PBEsol predicts that NaAsF4 (Cmmm) (remark: doubtful) has a harmonic mean of the directional hole effective masses of 2.775 mₑ. RPBE gives MgSiO3 (C2/m) a calculated minimum direct band gap of 5.175 eV. Experiment gives MgSiO3 (enstatite, Pbca) a band gap of 8.8 eV (300 K, normal-incidence specular reflectance). optB88-vdW gives cubic PbHfO3 (Pm-3m) an arithmetic mean of the Voigt and Reuss shear moduli of 94.03 GPa, a Young's modulus E in the Hill approximation of 238.5 GPa, an elastic stiffness coefficient c11 of 324.6 GPa, an elastic stiffness coefficient c12 of 95.09 GPa and an elastic stiffness coefficient c44 of 82.27 GPa. PBE predicts that Zn2SeTe (P3m1) has a density ρ of 5.310 g/cm^3, an average nearest-neighbor distance ⟨dNN⟩ of 2.532 angstrom, a unit-cell edge length a of 4.201 angstrom, a c-axis length of 6.900 angstrom and a min. NN distance for Zn of 2.482 angstrom. MACE-MPA-0 (machine-learned potential) gives ordered LaScSn0.5Si0.5 (I4mm) (ε_biax = -0.5% in the (001) plane) a volume per atom of 27.1 A^3/atom. PBE gives FeCoPdNi (Pmmm) (+1.2% shear deformation between [001] and [100]) a density of electronic states g(E) within roughly 0.2 eV on either side of the Fermi level of 0.669 states/eV per atom, a spin polarization ratio near the Fermi energy of -58.29 %, a largest single-site spin moment (m_max) of 2.897 μB, a strain energy per atom of 0.724 meV/atom and a shear stress σs of 1.454 GPa. HSE06@PBE gives Ag3AsO3 (R3c) a calculated bandgap of 3.01 eV. PBEsol gives wurtzite ZnO (P6_3mc) (under biaxial strain of -2.4% in the (0001) plane, other dimensions fixed) a calculated bandgap of 0.74 eV. Experimentally, unstrained ZnO (P63mc) has a band gap of 3.2 eV (300 K). PBE+D3(BJ) predicts that BeZnSeTe (P3m1) (ε_biax = +0.75% in the (0001) plane) has a strain energy per atom of 0.847 meV/atom and a mean in-plane stress (negative in compression) of 1.003 GPa. LDA gives CdCl2 (R-3m) (remark: without LO-TO splitting) a top zone-centre optical mode of 234 cm-1. PBE predicts that a nanosheet of GeSe has a calculated bandgap of 1.12 eV. PBE gives ordered In0.5Al0.5P0.5As0.5 (Pmm2) (under biaxial strain of +2.4% in the (001) plane, other dimensions fixed) a strain energy per atom of 12.20 meV/atom and a mean in-plane stress (negative in compression) of 3.109 GPa. PBEsol gives MgGeSi2N4 (I-4) (at 16 GPa) a volume per atom of 10.2 A^3/atom. LDA gives SrSc2PbO6 (P4/mmm) (P = 2 GPa) a volume per atom of 12.9 A^3/atom. PBE predicts that BaSnO2 (P4mm) (-2.25% biaxial strain in the (001) plane) has a volume per atom of 19.7 A^3/atom. rSCAN predicts that rock-salt CsCl (Fm-3m) (at 6 GPa) has a calculated minimum direct band gap of 5.277 eV. In experiments on CsCl (Pm-3m) at ambient pressure, the band gap is 8.3 eV. SevenNet-l3i5 (machine-learned potential) gives TiCrN2 (Pmm2) a volume per atom of 8.9 A^3/atom. r2SCAN+rVV10 gives WTiMo2S8 (Pm) a density of electronic states g(E) within roughly 0.4 eV on either side of the Fermi level of 0.381 states/eV per atom. MACE-MPA-0 (machine-learned potential) gives InGe2N (P6_3/mmc) (remark: without LO-TO splitting) a top zone-centre optical mode of 181 cm-1. r2SCAN predicts that AuAg2CuIn12 (Pmm2) (ε_biax = +1.6% in the (100) plane) has a density of electronic states g(E) within roughly 0.4 eV on either side of the Fermi level of 0.338 states/eV per atom and a mean in-plane stress (negative in compression) of 1.084 GPa. PBEsol gives Ti2Ni2AlSb (R3m) (ε_biax = -1.6% in the (0001) plane) a harmonic mean of the directional hole effective masses of 0.700 mₑ, a strain energy per atom of 7.513 meV/atom and a mean in-plane stress (negative in compression) of -4.586 GPa. PET-OMat-S (machine-learned potential) predicts that FeNiB8 (C2/m) (remark: without LO-TO splitting) has a top zone-centre optical mode of 898 cm-1. PBE predicts that FeNiB (Fmmm) (ε_biax = -2% in the (010) plane) has a density of electronic states g(E) within roughly 0.2 eV on either side of the Fermi level of 0.805 states/eV per atom, a spin polarization ratio near the Fermi energy of -12.30 %, a largest single-site spin moment (m_max) of 1.745 μB, a strain energy per atom of 10.81 meV/atom and a mean in-plane stress (negative in compression) of -9.343 GPa. r2SCAN+D3(BJ) gives WTaS2Se2 (Pm) a ⟨d⟩ from the Ta site to its 6 NNs of 2.512 angstrom.